First-principles data

HSE06 hybrid DFT predicts that monoclinic HgZn₂Se₃ in Cc has a calculated lowest direct bandgap of 1.44 eV.
HSE06 hybrid DFT gives CaGd4O7 in P-1 a calculated lowest direct bandgap of 5.33 eV, a ρ of 7.22 g cm⁻³ and a ΔE vs. competing phases of 46 meV per atom.
HSE06 hybrid DFT gives hexagonal SrGaAsO in P6₃mc a calculated lowest direct bandgap of 2.15 eV.
r2SCANh gives orthorhombic La₃BiO₇ in Cmcm a calculated lowest direct bandgap of 2.98 eV, a calculated E_gap with SO coupling of 2.74 eV, a ρ of 7.01 g cm⁻³ and a ΔE vs. competing phases of -59 meV per atom.
HSE06 hybrid DFT gives wurtz-stannite Li₂CdGeS₄ a calculated lowest direct bandgap of 3.46 eV and a calculated E_gap with SO coupling of 3.45 eV. Experimentally, it has an optical gap of 3.1 eV (diffuse-reflectance spectroscopy) and a band gap of 3.1 eV (powder, diffuse reflectance).
r2SCANh gives CaSnO3 in Pnma a calculated lowest direct bandgap of 4.29 eV, a ρ of 5.60 g cm⁻³ and a ΔE vs. competing phases of -28 meV per atom. In the lab, it shows a density of 5.572 g/cm³ (perovskite type, X-ray cell volume).
HSE06 hybrid DFT gives tetragonal MgInGaO₄ in P4₁22 a calculated lowest direct bandgap of 3.88 eV, a ρ of 5.76 g cm⁻³ and a ΔE vs. competing phases of 30 meV per atom.
HSE06 hybrid DFT predicts that NaInSn2 in P212121 has a calculated lowest direct bandgap of 0.81 eV and a calculated E_gap with SO coupling of 0.45 eV.
HSE06 hybrid DFT predicts that orthorhombic CaGe₂O₅ has a calculated lowest direct bandgap of 4.88 eV.
HSE06 hybrid DFT predicts that tetragonal cesium tetraperoxotantalate(V) in I-42m has a calculated lowest direct bandgap of 5.58 eV.
HSE06 hybrid DFT predicts that SrMn4O8 in C2/m has a calculated lowest direct bandgap of 2.87 eV.
HSEsol gives orthorhombic TlTiWO₅F in Ima2 a calculated lowest direct bandgap of 4.38 eV, a calculated E_gap with SO coupling of 4.26 eV, a ρ of 6.68 g cm⁻³ and a ΔE vs. competing phases of 23 meV per atom.
HSE06 hybrid DFT gives rhombohedral MgHgO₂ in R-3m a calculated lowest direct bandgap of 3.76 eV, a ρ of 7.95 g cm⁻³ and a ΔE vs. competing phases of 16 meV per atom.
HSE06 hybrid DFT gives orthorhombic Zn₂PtO₄ in Imma a calculated lowest direct bandgap of 2.75 eV and a calculated E_gap with SO coupling of 2.44 eV.
HSE06 hybrid DFT predicts that beta-zinc diphosphide in P2₁/c has a calculated lowest direct bandgap of 1.44 eV. In experiments on it, the band gap is 1.6 eV (beta, monoclinic, exciton optical spectroscopy).
HSE06 hybrid DFT predicts that tetragonal rubidium monouranate in I4/mmm has a calculated lowest direct bandgap of 3.96 eV and a calculated E_gap with SO coupling of 3.10 eV.
HSE06 hybrid DFT predicts that monoclinic HfTeO₅ in P2₁/c has a calculated lowest direct bandgap of 4.16 eV and a calculated E_gap with SO coupling of 4.16 eV.
HSE06 hybrid DFT predicts that Sc2CO in R-3m has a calculated lowest direct bandgap of 1.00 eV.
HSE06 hybrid DFT gives monoclinic Ba₂ZnSi₂O₇ in C2/c a calculated lowest direct bandgap of 6.12 eV and a calculated E_gap with SO coupling of 5.99 eV.
HSE06 hybrid DFT predicts that monoclinic monocalcium silicate in P2₁/c has a calculated lowest direct bandgap of 6.75 eV.
HSE06 hybrid DFT gives tetragonal ZnIn₂GeN₄ in I-42m a calculated lowest direct bandgap of 1.57 eV and a calculated E_gap with SO coupling of 1.56 eV.
HSE06 hybrid DFT predicts that monoclinic Hf₆IrMo₁₁O₄₈ in Cm has a calculated lowest direct bandgap of 1.98 eV.
HSE06 hybrid DFT predicts that orthorhombic Zn₄Si₂O₇(OH)₂·H₂O in Imm2 has a calculated lowest direct bandgap of 5.46 eV.
HSE06 hybrid DFT gives monoclinic Ba₂SiSe₄ in P2₁/m a calculated lowest direct bandgap of 3.25 eV.
HSE06 hybrid DFT gives tetragonal SrBe₂N₂ in I4/mcm a calculated lowest direct bandgap of 3.25 eV and a calculated E_gap with SO coupling of 3.13 eV.
r2SCAN+U gives 12R-Rb₂LiFeF₆ in R-3m a calculated lowest direct bandgap of 3.50 eV.
HSE06 hybrid DFT predicts that monoclinic Ca₂NdNbO₆ in P2₁/c (remark: 4f levels left out) has a calculated lowest direct bandgap of 5.00 eV and a calculated E_gap with SO coupling of 4.78 eV.
HSE06 hybrid DFT predicts that monoclinic In₅As₃Se₃ in Cm has a calculated lowest direct bandgap of 1.00 eV and a calculated E_gap with SO coupling of 0.89 eV.
r2SCANh predicts that monoclinic KCu₃S₂ in C2/m has a calculated lowest direct bandgap of 1.50 eV, a ρ of 4.55 g cm⁻³ and a ΔE vs. competing phases of 24 meV per atom. As measured, it has a band gap of 1.46 eV (powder, UV-vis absorption) and a density of 4.46 g/cm³ (CsAg3S2 type, X-ray density, X-ray diffraction).
HSE06 hybrid DFT predicts that hexagonal antiperovskite Ba₃SbN has a calculated lowest direct bandgap of 1.43 eV and a calculated E_gap with SO coupling of 1.30 eV.
HSE06 hybrid DFT predicts that AgCuI2 in I-42d has a calculated lowest direct bandgap of 2.40 eV and a calculated E_gap with SO coupling of 2.17 eV.
HSE06 hybrid DFT gives triclinic Pb₂AuI₇ in P-1 a calculated lowest direct bandgap of 1.52 eV.